Computed values

CsCl-type AgLi was studied in LAK, where its volume equals 16.7 Å³/atom. Experimentally, it has a volume of 15.90 Å³/atom (diffraction).
Within MACE-MPA-0 (machine-learned potential), C54 TiSi2 (Fddd) (-1.5% uniaxial strain along [010]) is found to have an energy relative to the unstrained cell of 2.361 meV/atom and a uniaxial stress, positive in tension of -3.617 GPa.
antifluorite Na2S (-2% biaxial strain in the (001) plane) was studied in GW (G0W0@PBEsol), where its calculated band gap equals 4.31 eV.
B3 ZnO (+2.4% uniaxial strain along [110]) was studied in GGA-PBEsol, where its bulk modulus equals 143 GPa. In the lab, unstrained ZnO (P63mc) shows a bulk modulus of 139.9 GPa (ultrasonics).
3C-SiC (-2.4% uniaxial strain along [110]) was studied in GGA-PBE, where its electron effective mass equals 0.29 m_e. Measurements on unstrained SiC (3C, F-43m) find an electron mass of 0.32 m_e (conductivity).
Within GGA-PBE, CsCl-type RuSc (-1% biaxial strain in the (001) plane) is found to have a volume of 16.4 Å³/atom. Measurements on unstrained RuSc (Pm-3m) find a volume of 16.43 Å³/atom (diffraction).
Sc3InN4 (Pm-3m) was studied in PET-OMAD-S (machine-learned potential), where its transverse speed of sound in a polycrystal equals 4.987 km/s and its elastic Debye temperature equals 727.0 K.
Within PET-OMAD-S (machine-learned potential), kotulskite (PdTe) is found to have an elastic constant C44 of 24.52 GPa, a Poisson's ratio (Hill average) of 0.397, a longitudinal speed of sound in a polycrystal of 3.917 km/s, a transverse speed of sound in a polycrystal of 1.617 km/s and an elastic Debye temperature of 197.1 K. When PdTe (P63/mmc) is measured, the Debye temperature is 213 K (NiAs-type hexagonal, single crystal, calorimetric, low-temperature specific heat).